CaCO3 (space group P212121) / r2SCAN / volume: 10.4 Å³/atom; vs measured: volume = 12.11 Å³/atom (diffraction)
Sr4Sb2O9 (space group P21/c), start: r²SCAN / GW (G0W0@r2SCAN) / calculated band gap: 4.02 eV